r2SCAN+SOC predicts that the (110) surface of BaCa4Zn (P4/mmm) (5.4 Å film) (remark: doubtful: it includes the strain energy of another functional's geometry) has a surface formation energy of 0.45 J m⁻².

DFT (r2SCAN) gives TiGa2Al3 intermetallic (P-4m2, #115) a cell length a of 3.914 Å, a c-axis length of 6.496 Å, a crystal density of 4.475 g cm⁻³, an average nearest-neighbor distance of 2.602 Å and a Ti–neighbour distance averaged over the 12 closest atoms of 2.779 Å.

DFT (PBEsol) predicts that Nb6InGa (Pm-3) has a near-Fermi-level density of states (DOS, window half-width ≈ 0.4 eV) of 1.277 states/eV per atom and an energy relative to the composition-weighted average of Nb3In and Nb3Ga in their Pm-3n forms of 8.234 meV/atom.

r2SCAN+D3(BJ) gives a freestanding sheet of gamma′-gallium selenide (R-3m, #166) (2L) a computed VBM–CBM gap of 1.90 eV. Experimentally, GaSe (P-6m2) has an optical gap of 2.4 eV (film, 2 layers, photoluminescence).

DFT (r2SCAN) predicts that a (010) slab of potassium mercury aluminum sulfide (KHg2AlS4) (I222, #23) (film thickness 11.2 Å) has an ionization energy of 6.50 eV.

DFT (PBEsol) gives a Bi atom occupying a Te lattice site (Bi_{Te}) (site 1 of 4) in mercury zinc telluride (HgZn3Te4) (Pm, #6) (site fraction 1/16) a computed largest Eg near the Fermi energy of 0.464 eV and a computed energy gap between occupied and unoccupied states of 0.000 eV.

DD-r2SCANH gives Ag4SSe (P4mm, #99) a computed largest Eg near the Fermi energy of 1.418 eV and a computed energy gap between occupied and unoccupied states of 1.418 eV.

DFT (r2SCAN) predicts that yttrium germanide (YGe2) (Fddd, #70) has a computed VBM–CBM gap of 0.00 eV. In the lab, YGe2 (Cc (tetragonal), I41/amd) shows a band gap of 0 eV (a metal, no gap).

HISS gives a (101) slab of lanthanum yttrium tin oxide (La2Y4Sn3O2) (I4/mmm, #139) (film thickness 13.7 Å) a computed VBM–CBM gap of 0.00 eV.

r2SCAN+D3(BJ)-ATM predicts that NbPt7 intermetallic (C2/m, #12) has a near-Fermi-level density of states (DOS, window half-width ≈ 0.4 eV) of 0.752 states/eV per atom.

DFT (PBEsol) gives a neutral vacancy on the Pt sublattice (V_{Pt}) in Ru3PtGa4 intermetallic (R-3m, #166) (simulation box of 32 atoms) a near-Fermi-level density of states (DOS, window half-width ≈ 0.4 eV) of 0.471 states/eV per atom.

rVV10 predicts that a neutral V-on-Nb antisite (site 2 of 2) in Nb2WVS8 (Pmm2) (24-atom cell, from the pure elements) has an E_f of 0.47 eV.